DFT results

Calculations on CuY<sub>3</sub>S<sub>3</sub>TeSe (P-6, hexagonal) with DFT (PBEsol) yield a volume of 34.4 Å³ per atom.

Measurements on HfN (Fm-3m) find a volume of 11.53 Å³/atom (diffraction). With DFT-LDA, we obtain for HfN (P-6m2) a volume of 11.4 Å³ per atom.